Formula  Symmetry  System  Functional  Remark  Result  observed
monoclinic Mg$_{2}$PdAu$_{6}$  C2/m  (010) slab, 5.9 Å thick film  DFT (r2SCAN)  -  average nearest-neighbor distance 2.748 angstrom; distance between the top and bottom atomic planes of the slab 3.942 angstrom; minimum nearest-neighbour distance 2.663 angstrom  -
orthorhombic HfTi$_{5}$Ga$_{6}$  Immm  neutral Ti antisite on the Ga site (next to 4 Ga, 1 Hf and 7 Ti), 36-site supercell  DFT (PBEsol)  -  near-Fermi-level density of states (DOS, window half-width ≈ 0.4 eV) 0.794 states/eV per atom  -
tetragonal IrGaO$_{4}$  I4$_{1}$md  -  MACE-MPA-0 (machine-learned potential)  -  elastic tensor component C$_{44}$ 78.14 GPa; ν (Hill average) 0.335  -
Nb12Al3Sn  Pmmm  neutral Al vacancy (site 1 of 2), 32-atom cell, from the pure elements  hybrid DFT (HSE06)  doubtful: it includes the strain energy of another functional's geometry  E$_{f}$ 4.39 eV  -
cubic zirconium vanadate  Pa$\bar{3}$  W-for-vanadium substitution, substituted fraction x = 1/8  AM05  doubtful  net spin magnetisation per cell 0.221 Bohr magnetons; highest spin magnetic moment among all atomic sites 0.098 Bohr magnetons  -
tetragonal Ta$_{4}$Pt  I4/m  (100) slab, 7.1 Å thick film  TM  doubtful: it includes the strain energy of another functional's geometry  surface energy per unit area 2.94 J/m^2  -
hexagonal YZrB$_{4}$  P6/mmm  neutral Zr antisite on the Y site, 24-site supercell  r2SCAN+SOC  -  near-Fermi-level density of states (DOS, window half-width ≈ 0.4 eV) 0.178 states/eV per atom  -
TiP2O6F2  P-3  sheet, 2 layers  r2SCAN+D3(BJ)  -  ionisation energy 8.81 eV  -
tetragonal In$_{5}$P$_{2}$As$_{3}$  I$\bar{4}$m2  (100) slab, 8.5 Å thick film  DFT (r2SCAN)  -  theoretical band gap E$_{g}$ 1.28 eV  In5P2As3 (alloy, F-43m): band gap 0.79 eV (film, 77 K, photoluminescence)
orthorhombic Sr$_{2}$Pd$_{3}$P$_{3}$  Immm  -  DFT (r2SCAN)  -  lattice constant a 4.201 angstrom; b-axis lattice constant 4.245 angstrom; lattice parameter c 34.34 angstrom  a = 4.199, b = 4.212, c = 34.227 Å (diffraction, on the paper's own axes)
tetragonal NaBGeO$_{4}$  I$\bar{4}$  -  SevenNet-0 (machine-learned potential)  -  heat of formation -2.07 eV/atom  -
monoclinic digallium pentatelluride  C2/m  2D form, 2-layer  HSE06+D3  -  ionisation energy 5.18 eV  -
tetragonal HfPd$_{2}$Cu  I4/mmm  (100) slab, 7.9 Å thick film  DFT (r2SCAN)  -  near-Fermi-level density of states (DOS, window half-width ≈ 0.2 eV) 0.844 states/eV per atom  -
monoclinic Sr$_{2}$SiGeF$_{2}$  Cm  -  HSEsol  doubtful: it includes the strain energy of another functional's geometry  ΔH$_{mix}$ relative to SrGeF (R$\bar{3}$m) and SrSiF (R$\bar{3}$m) 3.666 meV/atom  -
cubic Ba$_{2}$YPdO$_{6}$  Fm$\bar{3}$m  neutral native Ba interstitial, 40-site supercell  hybrid DFT (HSE06)  -  near-Fermi-level density of states (DOS, window half-width ≈ 0.4 eV) 0.550 states/eV per atom  -
SnSi4Ge4C  Cm  -  DFT (PBEsol)  doubtful: two programs disagree under PBEsol  ΔH$_{mix}$ relative to SnSi$_{8}$C (Cm) and SnGe$_{8}$C (Cm) -19.54 meV/atom  -
Sr2PdAg  P4/mmm  -  PET-OMAD-S (machine-learned potential)  without LO-TO splitting  top zone-centre optical mode 151 cm^-1  -
Ca2MnI6  -  Te substituting for I in a sheet, 1 in 24  DFT (PBEsol)  -  net spin magnetisation per cell 19 Bohr magnetons; highest spin magnetic moment among all atomic sites 4.501 Bohr magnetons  -
cubic Mn$_{7}$FeAl$_{8}$  Fd$\bar{3}$m  large pair separation  hybrid DFT (HSE06)  doubtful: it includes the strain energy of another functional's geometry  E(pair) − E(isolated defects) 0.160 eV  -
In3GaAs4  P3m1  neutral In-on-As antisite (site 1 of 4), 32-atom cell, from the pure elements  hybrid DFT (HSE06)  doubtful: it includes the strain energy of another functional's geometry  E$_{f}$ 2.42 eV  -
orthorhombic Pd$_{2}$AuCu$_{2}$  Cmcm  -  hybrid DFT (HSE06)  -  heat of formation -0.20 eV/atom  -
cubic TiFeCoSn  F$\bar{4}$3m  (110) slab, 4.2 Å thick film  SOGGA  doubtful  vacuum work function 4.27 eV  -
hexagonal SnSiCo$_{6}$Ge$_{4}$  P6/mmm  -  MS-PBEl  doubtful: it includes the strain energy of another functional's geometry  heat of formation -0.23 eV/atom  -
trigonal TiCu$_{2}$F$_{8}$  P$\bar{3}$m1  -  SevenNet-0 (machine-learned potential)  -  cell volume per atom 12.3 Å³ per atom  -